| Compound | Symmetry | Case | Method | Remark | Result | lab value |
|---|---|---|---|---|---|---|
| orthorhombic MnCoSi | Pnma | - | r2SCAN meta-GGA | - | electronic DOS in a window of about ±0.4 eV centered on the Fermi energy 0.319 states/eV per atom; DOS spin polarization near E_F -11.46 %; max. atomic spin moment m_s 3.438 Bohr magnetons | ordered moment 2.6 μB (for Mn, 4.2 K, neutron diffraction) |
| monoclinic Fe₃CoPdPt | P2/m | 1 + 1 superlattice | r2SCAN meta-GGA | - | electronic DOS in a window of about ±0.4 eV centered on the Fermi energy 0.499 states/eV per atom; DOS spin polarization near E_F -51.07 %; max. atomic spin moment m_s 3.102 Bohr magnetons | - |
| monoclinic Ti₂Rh | C2/m | - | HISS | - | electronic DOS in a window of about ±0.4 eV centered on the Fermi energy 0.579 states/eV per atom | - |
| Ni2MnFe | Pmmm | 3 + 3 superlattice | r2SCAN-L | - | electronic DOS in a window of about ±0.4 eV centered on the Fermi energy 0.939 states/eV per atom; DOS spin polarization near E_F -4.48 %; max. atomic spin moment m_s 3.161 Bohr magnetons | - |
| Mg2TaPd3 | P4/mmm | - | GGA-PBEsol | - | electronic DOS in a window of about ±0.4 eV centered on the Fermi energy 0.446 states/eV per atom | - |
| tetragonal FeMoCoPt | P4/nmm | 1 + 1 superlattice | GGA-PBEsol | - | electronic DOS in a window of about ±0.4 eV centered on the Fermi energy 0.949 states/eV per atom; DOS spin polarization near E_F -12.27 %; max. atomic spin moment m_s 2.623 Bohr magnetons | - |
| tetragonal YNi₂Si₂ | P4/nmm | - | GGA-PBEsol | - | electronic DOS in a window of about ±0.4 eV centered on the Fermi energy 0.513 states/eV per atom | - |
| tetragonal MoPdCo₂Ge₂ | P4mm | - | AM05 | doubtful: the average over energy may be far from the value at the Fermi level itself, and can even change the other way | electronic DOS in a window of about ±0.4 eV centered on the Fermi energy 1.061 states/eV per atom | - |
| cubic ordered CaMg₀.₇₅Cd₀.₂₅ | Im3̄m | - | PBEsol+D3(BJ) | - | electronic DOS in a window of about ±0.4 eV centered on the Fermi energy 0.822 states/eV per atom | - |
| tetragonal LaFeGe₃ | I4mm | - | HSE06 hybrid DFT | - | electronic DOS in a window of about ±0.4 eV centered on the Fermi energy 0.342 states/eV per atom | - |
| cubic Ru₂NiAl | Fm3̄m | - | r2SCAN meta-GGA | - | electronic DOS in a window of about ±0.4 eV centered on the Fermi energy 0.975 states/eV per atom | - |
| monoclinic AuIn₂Sn₂Sb | P2/m | 1 + 1 superlattice | HSE06 hybrid DFT | - | electronic DOS in a window of about ±0.4 eV centered on the Fermi energy 0.354 states/eV per atom | - |
| orthorhombic LuScMn₂Ru₂Si₂Ge₂ | C222 | 1 + 1 superlattice | optB88-vdW | - | electronic DOS in a window of about ±0.4 eV centered on the Fermi energy 0.519 states/eV per atom; DOS spin polarization near E_F -5.57 %; max. atomic spin moment m_s 2.620 Bohr magnetons | - |
| tetragonal Y₆Ru₄ZnCd | P4/mmm | 1 + 1 superlattice | WC | doubtful: differences from other cells or methods may come from unequal k-meshes, smearings or other settings | electronic DOS in a window of about ±0.4 eV centered on the Fermi energy 0.652 states/eV per atom | - |
| orthorhombic ordered Hf₁.₅Ti₁.₅Au | Pmma | 2 + 2 superlattice | GGA-PBEsol | - | electronic DOS in a window of about ±0.4 eV centered on the Fermi energy 0.908 states/eV per atom | - |
| tetragonal BaCo₂Ga₂ | I4/mmm | - | v2-sregTM | - | electronic DOS in a window of about ±0.4 eV centered on the Fermi energy 0.713 states/eV per atom | - |
| orthorhombic Ca₂Ga₄SnGe | Cmmm | - | GGA-PBEsol | - | electronic DOS in a window of about ±0.4 eV centered on the Fermi energy 0.425 states/eV per atom | - |
| cubic WRe₄Al | F4̄3m | - | GGA-PBEsol | - | electronic DOS in a window of about ±0.4 eV centered on the Fermi energy 0.808 states/eV per atom | - |
| hexagonal Pd₂Te | P6₃/mmc | - | GGA-PBEsol | - | electronic DOS in a window of about ±0.4 eV centered on the Fermi energy 0.520 states/eV per atom | - |
| orthorhombic NiSi | Pmmn | - | DFT-LDA | - | electronic DOS in a window of about ±0.4 eV centered on the Fermi energy 0.282 states/eV per atom | - |
| CeCuSi | P63/mmc | - | optB88-vdW | - | electronic DOS in a window of about ±0.4 eV centered on the Fermi energy 2.571 states/eV per atom; DOS spin polarization near E_F 54.29 %; max. atomic spin moment m_s 0.696 Bohr magnetons | ordered moment 1.25 μB (polycrystal, for Ce, 2.5 K, neutron powder diffraction) |
| orthorhombic Fe₂CoAl₂Ga₂ | Cmm2 | 2 + 2 superlattice | OFR2 | doubtful: the average over energy may be far from the value at the Fermi level itself, and can even change the other way | electronic DOS in a window of about ±0.4 eV centered on the Fermi energy 0.656 states/eV per atom | - |
| monoclinic Sr₂AlInSn₃ | Cm | 1 + 1 superlattice | rMS-RPBEl | - | electronic DOS in a window of about ±0.4 eV centered on the Fermi energy 0.399 states/eV per atom | - |
| γ-TiAl | P4/mmm | - | BEEF-vdW | - | electronic DOS in a window of about ±0.4 eV centered on the Fermi energy 0.916 states/eV per atom; VRH shear modulus G 70.32 GPa; Young's modulus E in the Hill approximation 175.3 GPa; second-order elastic constant C11 201.5 GPa; second-order elastic constant C12 58.87 GPa; second-order elastic constant C13 86.88 GPa | TiAl (γ, P4/mmm): shear modulus 70.1 GPa, Young's modulus 170 GPa (298 K, approximate) |